DFT results

PBEsol gives BaSr4O5 (space group C2/m) a cell volume per atom of 18 Å3/atom.
PBEsol gives orthorhombic Al₂GaInPSb₃ (space group Amm2, #38) a cell volume per atom of 28 Å3/atom.
PET-MAD-S 1.6 (machine-learned potential) gives Sc3InGa2N6 (space group Pmmm) a cell volume per atom of 11 Å3/atom.
PBEsol gives Cs2AsCl5 (space group I4mm) a cell volume per atom of 34 Å3/atom.
PBEsol gives rhombohedral AsS₂Tl (space group R3m, #160) a cell volume per atom of 22 Å3/atom. As measured, AsS2Tl (P21/c) has a volume of 25.61 Å³/atom (diffraction).
r2SCAN gives monoclinic MgO₂V (space group C2/m, #12) (-1% uniaxial strain along [100]) a cell volume per atom of 10 Å3/atom.
r2SCAN+D3(BJ) gives monoclinic Cu₂KNaTe₂ (space group C2/m, #12) a cell volume per atom of 25 Å3/atom.
PBEsol predicts that rhombohedral AgAlF₆ (space group R-3, #148) has a cell volume per atom of 12 Å3/atom.
SevenNet-0 (machine-learned potential) predicts that AlB2-type BaGa2 (space group P6/mmm) has a cell volume per atom of 30 Å3/atom.
PET-OMat-S (machine-learned potential) gives triclinic Al₃GeIn₃Sc₃Sn₂ (space group P-1, #2) a cell volume per atom of 21 Å3/atom.
PET-OMAD-S (machine-learned potential) gives orthorhombic Ge₅Si₃W₄ (space group Imm2, #44) (at 10 GPa) a cell volume per atom of 14 Å3/atom.
PET-MAD-S 1.6 (machine-learned potential) gives orthorhombic BrCl₃CsGeRb (space group Imm2, #44) a cell volume per atom of 35 Å3/atom.
r2SCANh predicts that orthorhombic As₂Mg₃PRbZn (space group Pmm2, #25) has a cell volume per atom of 24 Å3/atom.
PET-OMAD-S+D3(BJ) (machine-learned potential) gives cubic C₄Ge₃Si (space group P-43m, #215) a cell volume per atom of 11 Å3/atom.
SOGGA predicts that tetragonal Pb₂SeTe (space group P4/nmm, #129) (+1.6% biaxial strain in the (001) plane) has a cell volume per atom of 31 Å3/atom.
PBEsol gives cubic Mo₃P (space group Pm-3n, #223) a cell volume per atom of 14 Å3/atom. Experimentally, Mo3P (I-42m) has a volume of 14.46 Å³/atom (173 K, diffraction).